Computed values

We ran PBE on monoclinic CuLi7O11 (No. 8) and found that its maximum on-site magnetic moment is 0.37 μ_B, its Js is 0.02 T, its modulus of the electron spin polarization P(EF) is 26 % and its energetic preference for ferromagnetism over the lowest-lying alternative ordering is 1 meV per magnetic atom.
We ran PBE on tetragonal GeS2 (No. 137) and found that its cell volume per atom is 26.8 Å^3/atom. Experimentally, GeS2 (I-42d) has a volume of 22.88 Å³/atom (diffraction).